Computed values

| Formula | Symmetry | Case | Functional | Calculated band gap [eV] | expt. |
|---|---|---|---|---|---|
| NiPd2Sn4 | Cm | - | HISS | 0.00 | - |
| orthorhombic TiS5 | Cmcm, no. 63 | - | HSE06+D3(BJ) | 0.00 | - |
| cubic As4GeS8 | F-43m, no. 216 | under 4.5 GPa pressure | vdW-DF3-opt2 | 0.59 | - |
| MnFe3PtCo | Pmm2 | on the lattice of MnFe3PtPd | DFT-HSE06 | 0.00 | - |
| NbIr2 | C2/m | on the lattice of CrIr2 | r²SCAN+rVV10 | 0.00 | - |
| NbMo | Pm-3m | - | M11-L | 0.00 | - |
| orthorhombic MgPb2Zn3Te6 | Pmm2, no. 25 | same cell size and shape as MgCd2Zn3Te6 | SCAN | 0.88 | - |
| rhombohedral Mg2AgO6I | R3, no. 146 | ordered R3 structure with 88% unlike-atom pairs | mBJ | 1.28 | - |
| monoclinic Ba2BiTaO6 | C2/m, no. 12 | biaxial ε∥ = -1.5%, (010) plane | DFT-HSE06 | 3.53 | Ba2BiTaO6 (R-3): band gap 3.2 eV (film, 40 nm, optical absorption) |
| rhombohedral Sc2C3N6 | R-3c, no. 167 | - | mBEEF | 3.86 | - |
| cubic Mo2ZnO4 | Fd-3m, no. 227 | uniaxial strain ∥ [110]: -1.5% | DFT-HSE06 | 0.00 | - |
| monoclinic Cd2Ta2O7 | C2/m, no. 12 | same cell size and shape as Ca2Ta2O7 | M05-2X | 7.84 | unstrained Cd2Ta2O7 (Fd-3m): band gap 3.35 eV |
| CsLi3Ta4O12 | Im-3 | - | DFT-HSE06 | 3.24 | - |
| C14H24N2NiO15P4 | C2/c | -2% biaxial strain in the (001) plane | r²SCAN+rVV10 | 3.01 | - |
| rhombohedral RaPtCl6 | R-3m, no. 166 | biaxial ε∥ = +0.75%, (0001) plane | DFT-HSE06 | 3.06 | - |
| tetragonal TiNi6Pb | P4/mmm, no. 123 | same cell size and shape as TiNi6Ge | DFT-r2SCAN | 0.00 | - |
| triclinic C10H7Sb3 | P-1, no. 2 | - | HSE06+D3(BJ) | 1.07 | - |
| monoclinic GeBr4 | C2/c, no. 15 | under 8 GPa pressure | QSGW | 5.17 | - |
| CrVO4-type PVO4 | Cmcm, no. 63 | parallel spin alignment | SCAN | 0.73 | - |
| tetragonal ScBiTe | P4/nmm, no. 129 | - | DFT (LDA) | 0.00 | - |
| orthorhombic In2GaAlN4 | Amm2, no. 38 | uniaxial strain ∥ [100]: -1% | B3PW91 | 2.17 | - |
| tetragonal Cu3NbS4 | I-42m, no. 121 | - | DFT-r2SCAN | 0.52 | - |
| trigonal RbMgCrCl6 | P312, no. 149 | AFM stacking of FM (10-11) layers | DFT-PBEsol | 1.95 | - |
| monoclinic TaCoTe2 | P2_1/c, no. 14 | under 6 GPa pressure | PBEsol+DMFT | 0.00 | - |